First-principles data

crystal & space group & case & theory & remark & static dielectric constant & lab value \\
\hline
LiYSSe & R3m, No. 160 & - & r2SCAN & - & 18 & - \\
Sr2AlTaO6 & Fm-3m & on the lattice of Ba2AlTaO6 & PBEsol & - & 40 & unstrained Sr2AlTaO6 (Fm-3m): static permittivity 12 \\
pyrite-type SiN$_{2}$ & - & +1% uniaxial strain along [110] & r2SCAN & - & 11 & - \\
15R-ZnS & - & +3.6% uniaxial strain along [11-20] & PBEsol & - & 9 & unstrained ZnS (β, F-43m): static permittivity 8.3 \\
SrIn2SnO6 & R3 & - & r2SCAN & - & 12 & - \\
15R-SiC & - & at 15 GPa & PBEsol & - & 10 & SiC (15R, R3m) at ambient pressure: static permittivity 9.66 (in the basal plane, 300 K) \\
CaMgTl2BrCl5 & P1 & at 3 GPa & PBEsol & - & 14 & - \\
wurtzite MgTe & - & - & LDA & - & 8 & static permittivity 6.1 (β, wurtzite) \\
Mg$_{3}$Cd$_{2}$ZnSe$_{6}$ & P-4m2, No. 115 & - & PBEsol & - & 9 & - \\
Mg$_{2}$V$_{2}$O$_{7}$ & C2/m, No. 12 & - & PBEsol & - & 47 & Mg2V2O7 (P-1): static permittivity 10.5 (polycrystal, microwave dielectric measurement) \\
RbCsAu$_{4}$P$_{2}$ & I-4m2, No. 119 & - & r2SCAN+D3(BJ)-ATM & doubtful & 13 & - \\
K$_{4}$AuBr$_{2}$Cl & P2/m, No. 10 & - & r2SCAN & - & 5 & - \\